monoclinic P2Te3 (C2/m) was studied in DFT (LDA), where its lowest optical phonon at the zone centre (negative if imaginary) equals 70.86 cm⁻¹.

Within PET-OMat-S (machine-learned potential), monoclinic Co2PdCu2 (C2/m) is found to have a lowest optical phonon at the zone centre (negative if imaginary) of 115.8 cm⁻¹.

cubic GaSnBi2 (Fm-3m) was studied in AM05, where its lowest optical phonon at the zone centre (negative if imaginary) equals 65.23 cm⁻¹.

Within rVV10, monoclinic C2As4O4Se3 (C2/c) is found to have a lowest optical phonon at the zone centre (negative if imaginary) of -40.78 cm⁻¹.

trigonal GaAlPAs (P3m1) (biaxial ε_∥ = -1.5%, (0001) plane) was studied in DFT-PBEsol, where its lowest optical phonon at the zone centre (negative if imaginary) equals 74.80 cm⁻¹.

Within DFT-HSE06, Ba2Cu6In (P-3m1) is found to have a lowest optical phonon at the zone centre (negative if imaginary) of 47.40 cm⁻¹.

Within PET-OMat-S (machine-learned potential), tetragonal Pt5NiSnSi2 (I-4m2) is found to have a lowest optical phonon at the zone centre (negative if imaginary) of 50.54 cm⁻¹.

Within PET-OMat-S (machine-learned potential), Ce2Cu2Cd (Immm) is found to have a lowest optical phonon at the zone centre (negative if imaginary) of 73.04 cm⁻¹.

rhombohedral Na2CrO4 (sodium chromate) (R-3) (biaxial ε_∥ = -1%, (0001) plane) was studied in DFT-PBEsol, where its lowest optical phonon at the zone centre (negative if imaginary) equals 46.85 cm⁻¹, its mean electronic relative permittivity equals 2.669, its long-wavelength refractive index (mean over directions) equals 1.634 and its birefringence (extraordinary less ordinary index) equals 0.004. In experiments on unstrained Na2CrO4 (Cmcm), the refractive index is 1.788 (powder, at 589 nm, greatest principal value, grain immersion in white light).

Within DFT-PBEsol, HfNb2WC4 (R3m) is found to have a lowest optical phonon at the zone centre (negative if imaginary) of 86.57 cm⁻¹.

Within MACE-MPA-0 (machine-learned potential), orthorhombic CdMg2SSe2 (Imm2) is found to have a lowest optical phonon at the zone centre (negative if imaginary) of 55.01 cm⁻¹.

Within WC, a 2D slab of WS2 (tungsten disulfide) (biaxially strained in plane by -0.5%) is found to have a lowest optical phonon at the zone centre (negative if imaginary) of 294.0 cm⁻¹.